RhTe$_{2}$ (P$\bar{3}$m1, trigonal) was studied in DFT (LDA), where its volume equals 23 Å³/atom. Measurements on RhTe2 (Pa-3) find a volume of 22.27 Å³/atom (diffraction).

KNaGdScS$_{4}$ (P2/m, monoclinic) was studied in DFT (r2SCAN), where its volume equals 23 Å³/atom.

IrBe$_{5}$ (F$\bar{4}$3m, cubic) was studied in DFT (r2SCAN), where its volume equals 9 Å³/atom.

Within r²SCAN+U, AgCu$_{3}$O$_{2}$ (I4$_{1}$32, cubic) is found to have a volume of 14 Å³/atom.

NaY2RuIrH12 (R3m) was studied in DFT (r2SCAN), where its volume equals 10 Å³/atom.

MgAl$_{2}$Si$_{2}$ (P$\bar{3}$m1, trigonal) was studied in r²SCAN+rVV10, where its volume equals 19 Å³/atom.

Within r²SCAN+D4, CuBS (R3m, rhombohedral) is found to have a volume of 13 Å³/atom.

Within DFT (PBEsol), Mg13Se7S6 (R-3) is found to have a volume of 19 Å³/atom.

Within DFT (r2SCAN), Ca$_{2}$Zr$_{7}$O$_{16}$ (P$\bar{1}$, triclinic) is found to have a volume of 12 Å³/atom.

Within r²SCAN+U, ZnCoCr$_{4}$O$_{8}$ (F$\bar{4}$3m, cubic) is found to have a volume of 10 Å³/atom.

MgGe$_{2}$P$_{2}$Cl$_{2}$ (R$\bar{3}$m, rhombohedral) was studied in r²SCAN+rVV10, where its volume equals 22 Å³/atom.

Within hybrid DFT (HSE06), Zn$_{4}$In$_{5}$RhV$_{2}$O$_{18}$ (C2/m, monoclinic) is found to have a volume of 12 Å³/atom.

BaLaThCu3Bi3Sb (Cc) was studied in r²SCAN+rVV10, where its volume equals 26 Å³/atom.

hexagonal InGaO$_{3}$ was studied in DFT (r2SCAN), where its volume equals 12 Å³/atom. Experimentally, InGaO3 (P63/mmc) has a volume of 11.42 Å³/atom (diffraction).

Ni3Sn (P63/mmc) was studied in DFT (r2SCAN), where its volume equals 13 Å³/atom. Measurements on it find a volume of 12.89 Å³/atom (diffraction).

Y$_{3}$InN (Pm$\bar{3}$m, cubic) was studied in DFT (r2SCAN), where its volume equals 22 Å³/atom.

Within r²SCAN+rVV10, AgCd$_{2}$GaTe$_{4}$ (I$\bar{4}$2m, tetragonal) is found to have a volume of 32 Å³/atom.

Li$_{5}$Ge$_{3}$Sb (Amm2, orthorhombic) was studied in DFT (PBEsol), where its volume equals 17 Å³/atom.

Within DFT (r2SCAN), Pd$_{2}$TiO$_{6}$ (Pnnm, orthorhombic) is found to have a volume of 11 Å³/atom.

NaCl-type GeAs was studied in DFT (r2SCAN), where its volume equals 19 Å³/atom.

Sn$_{2}$SbTe (R$\bar{3}$m, rhombohedral) was studied in rev-vdW-DF2, where its volume equals 30 Å³/atom.

Within DFT (r2SCAN), LaIr$_{2}$Au$_{3}$ (P6/mmm, hexagonal) is found to have a volume of 20 Å³/atom.

Within DFT (r2SCAN), Lu$_{7}$ThV$_{5}$Re$_{2}$OsB$_{32}$ (Pm, monoclinic) is found to have a volume of 10 Å³/atom.

Within DFT (r2SCAN), MgSnP$_{2}$ (P$\bar{4}$m2, tetragonal) is found to have a volume of 25 Å³/atom.

ZrNb$_{2}$ (Fd$\bar{3}$m, cubic) was studied in r²SCAN+D4, where its volume equals 20 Å³/atom.

Bi2FeAlO6 (P21) was studied in DFT (r2SCAN), where its volume equals 13 Å³/atom.

Ru$_{2}$SeS$_{3}$ (P2$_{1}$, monoclinic) was studied in DFT (r2SCAN), where its volume equals 16 Å³/atom.

Within DFT (r2SCAN), Hf$_{4}$NiPt$_{3}$ (Pmm2, orthorhombic) is found to have a volume of 18 Å³/atom.

NbBeSi (Immm, orthorhombic) was studied in DFT (r2SCAN), where its volume equals 13 Å³/atom.

Within DFT (r2SCAN), CoMn$_{2}$N$_{3}$ (P$\bar{3}$m1, trigonal) is found to have a volume of 9 Å³/atom.

Bi$_{8}$Te$_{9}$ (R$\bar{3}$m, rhombohedral) was studied in r²SCAN+rVV10, where its volume equals 35 Å³/atom. When it is measured, the volume is 34.02 Å³/atom (diffraction).

LiNiAsO$_{4}$ (Pnma, orthorhombic) was studied in r²SCAN+U, where its volume equals 11 Å³/atom.